crystal, space group, case, functional, remark, result, measured
B2PN, -, sheet, DFT (LDA), -, E_vac − E_CBM 3.5 eV, -
trigonal WMoS3Se, P3m1, "neutral vacant S site (site 2 of 6), 36-atom cell", PBE+D3(BJ), -, "avg. 1NN radial relaxation around the defect (+ outward, − inward) -0.049 Å; largest atomic shift in the host crystal 0.050 Å", -
zinc-blende ZnSe, F-43m, "neutral Se vacancy, 32-atom cell", DFT-PBEsol, -, calculated widest DOS gap near the Fermi level EF 1.762 eV; calculated E_LUMO − E_HOMO 1.762 eV, undoped ZnSe (F-43m): band gap = 2.58 eV (298 K)
MnFe6, C2/m, -, SevenNet-l3i5 (machine-learned potential), -, ΔEf 0.0 eV atom⁻¹, -
tetragonal SnSb, P4/mmm, -, PW91, -, volume 30 Å^3/atom, SnSb (Fm-3m): volume = 28.79 Å³/atom (diffraction)
Ti3CN2, I4/mmm, "(001) surface, 6.4 Å film", DFT-PBEsol, -, surface energy γ 1.4 J m-2, -
trigonal WMoTe4, P-3m1, -, rev-vdW-DF2, -, calculated widest DOS gap near the Fermi level EF 0.845 eV; calculated E_LUMO − E_HOMO 0.845 eV, -
In5Al2As5Sb2, R3m, -, SevenNet-0 (machine-learned potential), -, ΔEf -0.2 eV atom⁻¹, -
1T-HfSe2, -, -, PET-OMat-S+D3(BJ) (machine-learned potential), -, shear modulus (VRH average) 28.67 GPa; Young's modulus (Voigt–Reuss–Hill average) 69.32 GPa; C11 123.2 GPa; C12 27.46 GPa; C13 11.41 GPa; C33 49.68 GPa, -
rhombohedral NbVCO, R3m, -, MACE-MPA-0 (machine-learned potential), doubtful: it relaxed to a cell whose proportions differ from the given one's by over 8%; without LO-TO splitting, ω_max(Γ) 448 cm⁻¹, -
rhombohedral Ti5Al2C3, R-3m, "neutral interstitial O, 40-atom cell", DFT (LDA), -, largest atomic shift in the host crystal 0.125 Å, -
tetragonal YSc2InN4, P4/mmm, "N-site C (next to 2 In and 4 Sc), 1 in 16", DFT-PBEsol, doubtful, substitution energy 3.6 eV, -